Calculated properties

formula & symmetry & system & theory & remark & result & experiment \\
\hline
MgLa$_2$ & I4/mmm & external pressure of 1.5 GPa & PET-MAD-S 1.6 (machine-learned potential) & - & volume 31.4 Å³/atom & - \\
cubic lead niobium iridium oxide (Pb2NbIrO6) & Fm-3m & - & r²SCAN & without LO-TO splitting & top optical phonon 813 cm-1 & - \\
MgAl2O4 spinel & Fd-3m & -0.75% uniaxial strain along [111] & HSE06 & - & calculated band gap 7.21 eV & - \\
TeO$_2$ & Ima2 & - & PBEsol & - & mean electron mass 0.45 m_e & - \\
Mn4CoIr7Al4 & P-43m & - & PBEsol & - & density of states within about 0.4 eV of the Fermi level 0.513 states/eV per atom; spin polarisation near the Fermi level 91.09 %; largest spin moment on one atom 3.208 μB & - \\
Pb$_3$Hg$_2$S$_4$Te & R3m & external pressure of 2 GPa & LDA & - & density of states within about 0.2 eV of the Fermi level 0.122 states/eV per atom & - \\
Mn3Au5 & Cmmm & at 6 GPa & r²SCAN & - & density of states within about 0.2 eV of the Fermi level 0.436 states/eV per atom; spin polarisation near the Fermi level -40.47 %; largest spin moment on one atom 4.330 μB & - \\
Pt$_7$Ni & Fm$\bar{3}$m & under uniaxial strain of -3% in the [111] direction, other dimensions fixed & mBEEF & doubtful: the cells may be in different spin or electronic states, so their differences needn't come from the stated change & density of states within about 0.2 eV of the Fermi level 1.194 states/eV per atom; spin polarisation near the Fermi level -12.63 %; largest spin moment on one atom 1.268 μB & - \\
Ti3AuIn2 & P4/mmm & +3% biaxial strain in the (001) plane, other dimensions held & WC & - & density of states within about 0.2 eV of the Fermi level 0.991 states/eV per atom & - \\
CoGaAl & P42/mmc & - & PBEsol & - & elastic constant C33 335.7 GPa; elastic constant C44 65.57 GPa; Poisson's ratio (Hill average) 0.262; longitudinal speed of sound in a polycrystal 6.378 km/s; transverse speed of sound in a polycrystal 3.623 km/s; elastic Debye temperature 490.1 K & - \\
2H-CuCrO$_2$ & - & (0001) biaxial strain, ε$_∥$ = +1.5%, ε$_⊥$ = 0 & TM & - & largest spin moment on one atom 2.833 μB & unstrained CuCrO2 (R-3m): ordered moment = 2.8 μB (single crystal, for Cr, 5 K, neutron diffraction) \\
Sc$_5$AgS$_8$ & F$\bar{4}$3m & (111) in-plane biaxial strain of -1% & HSE06 & - & volume 21.9 Å³/atom & - \\
Fe$_3$Ni & P2/m & - & BEEF-vdW & - & density of states within about 0.2 eV of the Fermi level 0.845 states/eV per atom; mean Fermi velocity 3.002 10⁵ m/s; spin polarisation near the Fermi level -64.08 %; largest spin moment on one atom 2.605 μB & - \\
CSe$_2$ & P4$_2$/mnm & external pressure of 3 GPa & HISS & doubtful & hole mass (harmonic mean over directions) 0.522 m_e & - \\
MnCo$_6$Ga$_6$ & Immm & - & r²SCAN & - & density 8.021 g/cm³; mean distance to the nearest neighbour 2.500 Å; lattice constant a 4.893 Å; lattice constant b 8.276 Å; lattice constant c 8.456 Å; mean distance from the Co site to its 10 nearest neighbours 2.489 Å & - \\
TaPCl & Cm & (001) biaxial strain, ε$_∥$ = +2%, ε$_⊥$ = 0 & r2SCAN+D3(BJ) & - & density of states within about 0.2 eV of the Fermi level 0.243 states/eV per atom; energy relative to the unstrained cell 8.466 meV/atom; mean in-plane stress, positive in tension 3.529 GPa & - \\
LiCrTe$_2$ & P$\bar{3}$m1 & spiral magnetic structure, 120° turn angle & LDA & - & net moment 0.00 μB/atom & - \\
C$_{10}$H$_6$Cl$_2$N$_2$S$_2$ & P$\bar{1}$ & external pressure of 2 GPa & DD-RSH-CAM & - & calculated band gap 4.34 eV & - \\
Mo$_{10}$Si$_6$C & P$\bar{3}$1m & - & AM05 & - & density of states within about 0.4 eV of the Fermi level 0.793 states/eV per atom & - \\
L12 TiPd3 & Pm-3m & +2.4% biaxial strain in the (111) plane, other dimensions held & optB88-vdW & doubtful: the average over energy may be far from the value at the Fermi level itself, and can even change the other way & density of states within about 0.2 eV of the Fermi level 0.711 states/eV per atom; mean Fermi velocity 1.934 10⁵ m/s & - \\
Co$_2$BiO$_6$ & P$\bar{3}$1m & - & r²SCAN & - & volume 10.5 Å³/atom & - \\
K$_3$VTe$_4$ & I$\bar{4}$3m & - & LDA & - & lowest optical phonon at the zone centre (negative if imaginary) 46.89 cm⁻¹ & - \\
La$_4$PbAsTe$_2$ & P2/m & - & HSE06 & doubtful: it includes the strain energy of another functional's geometry & energy of formation -1.62 eV/atom & - \\
ZrAu$_5$Ag$_2$ & I4/mmm & - & EAM (force field) & - & shear modulus (Hill average) 22.22 GPa; Young's modulus (Hill average) 62.90 GPa; elastic constant C11 136.3 GPa; elastic constant C12 110.0 GPa; elastic constant C13 121.5 GPa; elastic constant C33 142.5 GPa & - \\
CsPtF$_6$ & R$\bar{3}$m & - & PET-MAD-S 1.6 (machine-learned potential) & without LO-TO splitting & top optical phonon 625 cm-1 & CsPtF6 (R-3): highest zone-centre phonon = 636 cm⁻¹ (Raman) \\
AuCu3-type LuGa$_3$ & - & - & LDA & - & density of states within about 0.4 eV of the Fermi level 0.360 states/eV per atom & - \\
L12-ordered Cu$_3$Ag & - & - & HSE06 & - & volume 13.5 Å³/atom & - \\
Cd4Hf3SnO12 & P-1 & - & N12-SX & - & onset of strong absorption (10 per μm) 5.071 eV; reflectance at 589 nm 11.77 %; refractive index at 589 nm 2.045; extinction coefficient at 589 nm 0.000; refractive index at 193 nm 2.508; extinction coefficient at 193 nm 0.435 & - \\
In$_3$Ga$_2$P$_4$As & I$\bar{4}$m2 & - & GFN1-xTB (tight binding) & - & lowest optical phonon at the zone centre (negative if imaginary) 29.68 cm⁻¹ & - \\
Cs$_2$PdF$_6$ & Fm$\bar{3}$m & - & r²SCAN & - & volume 20.2 Å³/atom & volume = 20.25 Å³/atom (diffraction) \\
Cu$_2$AlGaO$_4$ & R$\bar{3}$m & - & MACE-MPA-0+D3(BJ) (machine-learned potential) & - & shear modulus (Hill average) 65.41 GPa; Young's modulus (Hill average) 173.0 GPa; elastic constant C11 247.7 GPa; elastic constant C12 84.64 GPa; elastic constant C13 94.91 GPa; elastic constant C33 480.2 GPa & - \\
hexagonal GeSb4Te7 & P-3m1 & +2.25% shear strain between [11-20] and [1-100] & rev-vdW-DF2 & - & energy relative to the unstrained cell 1.553 meV/atom; shear stress 0.714 GPa & - \\